Simulation summary

With HSEsol, we obtain for orthorhombic RbY(TeO$_{3}$)$_{2}$ in Pnma a unit-cell parameter a of 13.620 angstrom, a unit cell dimension b of 6.009 angstrom and a c lattice constant of 8.618 angstrom. In experiments on RbY(TeO3)2 (Pnma), a = 13.728, b = 6.041, c = 8.632 Å (298 K, diffraction, on the paper's own axes).
With OFR2, we obtain for MnP-type nickel monosilicide in Pnma a unit-cell parameter a of 5.127 angstrom, a unit cell dimension b of 3.330 angstrom and a c lattice constant of 5.569 angstrom. When it is measured, a = 5.186, b = 3.331, c = 5.625 Å (powder X-ray diffraction, on the paper's own axes).
Calculations on NdScO3 in Pnma with RPBE yield a unit-cell parameter a of 5.877 angstrom, a unit cell dimension b of 8.168 angstrom and a c lattice constant of 5.650 angstrom. In the lab, NdScO3 (Pnma) shows a = 5.777, b = 8.005, c = 5.577 Å (diffraction, on the paper's own axes).
With revPBE+D3, we obtain for CuMnO2 in C2/m a unit-cell parameter a of 5.540 angstrom, a unit cell dimension b of 2.863 angstrom, a c lattice constant of 5.922 angstrom and a ∠(a, c) of 102.95 degrees. Experimentally, it has a = 5.592, b = 2.883, c = 5.892 Å (on the paper's own axes).
With rVV10, we obtain for orthorhombic CaAl$_{2}$Si$_{2}$O$_{7}$(OH)$_{2}$·H$_{2}$O in Cmcm a unit-cell parameter a of 5.884 angstrom, a unit cell dimension b of 8.899 angstrom and a c lattice constant of 13.263 angstrom. Experimentally, it has a = 5.854, b = 8.797, c = 13.139 Å (diffraction, on the paper's own axes).
Calculations on tetragonal Ti$_{2}$Ag in I4/mmm with rVV10 yield a unit-cell parameter a of 2.937 angstrom and a c lattice constant of 12.166 angstrom. When Ti2Ag (I4/mmm) is measured, a = 2.95 Å (MoSi2 type (C11b)).
Calculations on hexagonal close-packed zinc with HSEsol yield a unit-cell parameter a of 2.605 angstrom and a c lattice constant of 4.969 angstrom. When it is measured, a = 2.665, c = 4.947 Å (hcp, 298 K).
Calculations on CeSn3 in Pm-3m with DFT (PBE) yield a unit-cell parameter a of 4.724 angstrom. When CeSn3 (Pm-3m) is measured, a = 4.711 Å (cubic).
With r2SCAN meta-GGA, we obtain for zinc-blende cadmium sulphide a unit-cell parameter a of 5.875 angstrom. When it is measured, a = 5.833 Å (zincblende).
Calculations on monoclinic zirconium trisulfide in P2$_{1}$/m with HSE06+D3 yield a unit-cell parameter a of 5.053 angstrom, a unit cell dimension b of 3.589 angstrom, a c lattice constant of 8.788 angstrom and a ∠(a, c) of 97.11 degrees. In experiments on ZrS3 (P21/m), a = 5.124, b = 3.624, c = 8.98 Å (diffraction, on the paper's own axes).
With vdW-DF-cx, we obtain for trigonal cerium sesquioxide in P$\bar{3}$m1 a unit-cell parameter a of 3.807 angstrom and a c lattice constant of 5.946 angstrom. Experiment gives it a = 3.89, c = 6.059 Å (hexagonal A-type).
Calculations on ZnBr2 in I41/acd with RPBE (remark: it relaxed far from the starting structure) yield a unit-cell parameter a of 13.619 angstrom and a c lattice constant of 21.733 angstrom. Experimentally, ZnBr2 (I41/acd) has a = 11.434, c = 21.8 Å.
With HSE06+D3, we obtain for Heusler Ru$_{2}$TiSn in Fm$\bar{3}$m a unit-cell parameter a of 6.144 angstrom.
Calculations on tetragonal gold(I) iodide in P4$_{2}$/ncm with rev-vdW-DF2 yield a unit-cell parameter a of 4.285 angstrom and a c lattice constant of 14.039 angstrom. When it is measured, a = 4.35, c = 13.73 Å (tetragonal, powder).
With r²SCAN0, we obtain for tetragonal SrMg$_{3}$SiN$_{4}$ in I4$_{1}$/a a unit-cell parameter a of 11.461 angstrom and a c lattice constant of 13.469 angstrom. In experiments on it, a = 11.495, c = 13.512 Å (293 K, diffraction).
With BLYP, we obtain for orthorhombic Ag$_{2}$Nb(S$_{2}$)(P$_{2}$S$_{6}$) in Pnma a unit-cell parameter a of 12.924 angstrom, a unit cell dimension b of 27.532 angstrom and a c lattice constant of 7.116 angstrom. As measured, it has a = 12.219, b = 26.372, c = 6.752 Å (diffraction, on the paper's own axes).